DFT results

ordered Ge₀.₁₂₅Si₀.₈₇₅ [Amm2] by HSE06 => calculated smallest direct gap 1.311 eV
CaMg3H8 [Immm], at 1.5 GPa by PBEsol => calculated smallest direct gap 3.135 eV
YCuTe2 [P3m1], +2.4% biaxial strain in the (10-10) plane, other dimensions held by PBE0 => calculated smallest direct gap 2.766 eV
Y₂OTe₂ [P6̄m2], uniaxial strain ∥ [0001]: -2% by r2SCAN => calculated smallest direct gap 1.542 eV
SnGeSi [Imm2] by LAK (remark: doubtful: the gap is so narrow that the bands may be crossed or inverted) => calculated smallest direct gap 0.136 eV
TiHfPb₂O₆ [Fm3̄m], under biaxial strain of +2.25% in the (001) plane by PBEsol0 (remark: doubtful: the step to a band edge, which was taken from another method's bands, may not hold here) => calculated smallest direct gap 4.432 eV
AlH₃ [R3̄c] by HSE06@PBE => calculated smallest direct gap 3.375 eV [measured: optical gap 3.72 eV (powder, UV-vis diffuse reflectance absorption edge)]
SnOS [P2₁3] by PBE0@PBE => calculated smallest direct gap 1.845 eV